{"formula": "HLiPr₂Se₃", "sg": "Immm, orthorhombic", "xc": "MACE-MPA-0 (machine-learned potential)", "modulus of rigidity (Hill average) [GPa]": 32.53, "VRH-averaged elastic modulus E [GPa]": 83.29, "Poisson's ratio from the Hill-averaged bulk and shear moduli": 0.280, "longitudinal wave velocity of the polycrystalline aggregate [km s⁻¹]": 4.297, "vt (polycrystal) [km s⁻¹]": 2.374, "Debye temperature (elastic) [K]": 282.6}
{"formula": "GaMnNi", "sg": "P6₃/mmc, hexagonal", "xc": "MS-PBEl", "density of electronic states g(E) within roughly 0.2 eV on either side of the Fermi level [states/eV per atom]": 0.631, "spin polarization P close to the Fermi level [%]": -31.56, "largest single-site spin moment (m_max) [μB]": 3.352}
{"formula": "WPt2Cu", "sg": "Pmmm", "xc": "DFT (PBEsol)", "electrical resistivity at 300 K [uOhm cm]": 12.7}
{"formula": "BeO (beryllia)", "sg": "Pm-3n, cubic", "case": "at 5 GPa", "xc": "PET-OMat-S (machine-learned potential)", "remark": "without LO-TO splitting", "ω_max(Γ) [cm⁻¹]": 1038, "experiment": "BeO (bromellite, P63mc) at ambient pressure: highest zone-centre phonon 1097 cm⁻¹ (Raman)"}
{"formula": "Li₂TeO₃ (lithium tellurite)", "sg": "P321, trigonal", "xc": "r2SCAN meta-GGA", "mean atomic volume [Å^3/atom]": 12.9, "experiment": "Li2TeO3 (C2/m): volume 27.53 Å³/atom (diffraction)"}
{"formula": "MgHg3SeTe3", "sg": "R3m", "xc": "PET-OMat-S (machine-learned potential)", "mean atomic volume [Å^3/atom]": 34.8}
{"formula": "BaBi₂O₆", "sg": "P-31m, trigonal", "xc": "MN12-L", "hole eff. mass (directional harmonic avg.) [m_e]": 2.419}
{"formula": "La4Pt2Cu3Ag3", "sg": "Fmm2", "xc": "r²SCAN+rVV10", "formation energy per atom [eV per atom]": -0.48}
{"formula": "F₆HfMg", "sg": "C2/m, monoclinic", "xc": "rev-vdW-DF2", "remark": "doubtful", "hole eff. mass (directional harmonic avg.) [m_e]": 3.571}
{"formula": "Ba₃SnTe₄", "sg": "Pm-3m, cubic", "xc": "DFT (PBEsol)", "remark": "doubtful: the cell and its end members may not have kept one structure", "formation energy referenced to the Fm-3m phases of SnTe and BaTe [meV/atom]": 70.92}
{"formula": "Bi₂GeTe₄", "sg": "R-3m, rhombohedral", "case": "-3.6% uniaxial strain along [1-100], other dimensions held", "xc": "GFN1-xTB (tight binding)", "energy difference ΔE with respect to the unstrained lattice [meV/atom]": 13.89, "tension-positive uniaxial stress [GPa]": -4.663}
{"formula": "Nb₄W", "sg": "R-3m, rhombohedral", "xc": "DFT (PBEsol)", "remark": "without LO-TO splitting", "ω_max(Γ) [cm⁻¹]": 223}
{"formula": "Al₂Ga₂P₃Sb", "sg": "Cm, monoclinic", "xc": "r2SCAN meta-GGA", "formation energy per atom [eV per atom]": -0.48}
{"formula": "Y2AgO2", "sg": "Fmmm", "xc": "DFT (PBEsol)", "density of electronic states g(E) within roughly 0.4 eV on either side of the Fermi level [states/eV per atom]": 0.204}
{"formula": "AgCl (silver(I) chloride)", "sg": "P6₃/mmc, hexagonal", "xc": "vdW-DF3-opt1", "remark": "without LO-TO splitting", "ω_max(Γ) [cm⁻¹]": 230, "experiment": "AgCl (Fm-3m): highest zone-centre phonon 105 cm⁻¹ (290 K, far-infrared reflection)"}
{"formula": "CaHf₂O₆Pb", "sg": "Imm2, orthorhombic", "xc": "SG4", "electron band mass [m_e]": 0.50}
{"formula": "CaMg₃O₄", "sg": "Pmmm, orthorhombic", "xc": "HSE06+BSE", "real part of the complex refractive index at 589 nm with excitonic effects": 1.839}
{"formula": "TiCu2Al", "sg": "Fm-3m", "xc": "mBEEF", "density of electronic states g(E) within roughly 0.2 eV on either side of the Fermi level [states/eV per atom]": 0.395, "average Fermi velocity [10⁵ m/s]": 5.404}
{"formula": "CaO (quicklime)", "sg": "F-43m, cubic", "xc": "r2SCAN meta-GGA", "remark": "without LO-TO splitting", "ω_max(Γ) [cm⁻¹]": 387, "experiment": "CaO (Fm-3m): highest zone-centre phonon 311 cm⁻¹"}
{"formula": "Cd2HgZnTe4", "sg": "Amm2", "xc": "DFT (PBEsol)", "mean atomic volume [Å^3/atom]": 32.6}
{"formula": "RhTa", "sg": "Pmma, orthorhombic", "case": "on the lattice of MoRh", "xc": "HSE06 hybrid DFT", "calculated band gap [eV]": 0.00, "experiment": "unstrained RhTa (phase not stated): band gap 0 eV (a metal, no gap)"}
{"formula": "HfN₆Ti₅", "sg": "P4/mmm, tetragonal", "xc": "r2SCAN meta-GGA", "density of electronic states g(E) within roughly 0.4 eV on either side of the Fermi level [states/eV per atom]": 0.386}
{"formula": "CoInNi₂Pd", "sg": "P3m1, trigonal", "xc": "DFT (PBEsol)", "calculated band gap [eV]": 0.00}
{"formula": "CdHgO₇Zn₅", "sg": "R3m, rhombohedral", "xc": "HSE06 hybrid DFT", "mean atomic volume [Å^3/atom]": 13.2}